Compound & Space group & Case & experiment & Functional & Remark & Highest optical phonon frequency at Γ [cm^-1] \\
\hline
rhombohedral CaZrO₃ (calcium zirconium oxide) & R3̄c & - & - & PBEsol & without LO-TO splitting & 782 \\
Sn5SSe3Te & R3m & -0.75% uniaxial strain along [0001] & - & r2SCAN & without LO-TO splitting & 195 \\
HgTe & F-43m & +2.4% biaxial strain in the (001) plane, other dimensions held & HgTe (zinc blende, F-43m): highest zone-centre phonon = 116 cm⁻¹ (film, 1.5 K, resonant Raman scattering) & r2SCAN & without LO-TO splitting & 89 \\
trigonal Ag₂SbGaO₄ & P3̄m1 & - & - & r2SCAN & without LO-TO splitting & 644 \\
orthorhombic GaIn₃P₃As & Amm2 & +2% biaxial strain in the (001) plane & - & PBEsol & without LO-TO splitting & 323 \\
orthorhombic AlMnF₅ & Immm & - & - & r2SCAN & without LO-TO splitting & 677 \\
rhombohedral MgGeN₂ (magnesium germanium nitride) & R3m & -0.5% uniaxial strain along [0001] & - & r2SCAN & without LO-TO splitting & 839 \\
hexagonal IrRbTe₂ & P6₃/mmc & on the lattice of CsIrTe2 & - & PBEsol & without LO-TO splitting & 174 \\